| Formula | Symmetry | Theory | Result | experiment |
|---|---|---|---|---|
| SrSeS | Cmcm | r2SCAN+D3(BJ) | average volume per atom 27.1 Å³/atom | - |
| L21 TiCo2Al | - | SOGGA | DOS near E_F (about ±0.2 eV) 0.498 states/eV per atom; average band velocity magnitude at E_F 3.007 10⁵ m/s; spin polarization near the Fermi level 54.44 %; largest local magnetic moment (spin contribution) 0.559 μ_B | ordered moment 0.35 μB (for Co) |